{"compound": "ZrCuSiAs-type CeCuOSe", "space_group": "P4/nmm", "system": "on the lattice of CeCuOTe", "method": "hybrid DFT (HSE06)", "largest spin moment on one atom [μB]": 0.936}
{"compound": "EuOH", "space_group": "R3̄m", "method": "DFT (r2SCAN)", "largest spin moment on one atom [μB]": 6.085}
{"compound": "RbNiAsF6", "space_group": "P3", "system": "on the lattice of RbNiSbF6", "method": "DFT-PBEsol", "largest spin moment on one atom [μB]": 1.645}
{"compound": "Sc₂MnNbO₇", "space_group": "Cm", "method": "HLE17", "largest spin moment on one atom [μB]": 3.763}
{"compound": "Cs₂VF₄", "space_group": "I4/mmm", "method": "HSE12", "largest spin moment on one atom [μB]": 2.448}
{"compound": "MoN₂F₄", "space_group": "P1̄", "system": "at 1 gigapascals", "method": "PBEsol+SOC", "largest spin moment on one atom [μB]": 1.699, "largest orbital moment on one atom, in size [μB]": 0.176}
{"compound": "NiWO₄", "space_group": "P1̄", "method": "DFT-PBEsol", "remark": "not the ground state; doubtful: two programs disagree under PBEsol", "largest spin moment on one atom [μB]": 1.528, "experiment": "NiWO4 (P2/c): ordered moment = 2.25 μB (for Ni, by neutron diffraction, on a single crystal)"}
{"compound": "HfVI₆", "space_group": "C2/m", "system": "(0001) biaxial strain, ε = +1.5%", "method": "HSEsol", "largest spin moment on one atom [μB]": 2.700}
{"compound": "CuSeO₃", "space_group": "P1̄", "system": "at 8 gigapascals", "method": "LDA+U", "remark": "not the ground state", "largest spin moment on one atom [μB]": 0.625, "experiment": "CuSeO3 (P21/c): ordered moment = 0.73 μB (for Cu, the larger of two copper sites' moments, at 1.5 K, by neutron diffraction, on a powder and a single crystal)"}
{"compound": "Rb₂VF₄", "space_group": "I4/mmm", "method": "r2SCAN+D3(BJ)", "largest spin moment on one atom [μB]": 2.404}
{"compound": "CaMnSi₂O₆", "space_group": "R3̄", "method": "DFT (LDA)", "largest spin moment on one atom [μB]": 4.560}
{"compound": "Li₂ReCl₆", "space_group": "R3̄", "method": "DFT-PBEsol", "largest spin moment on one atom [μB]": 2.493}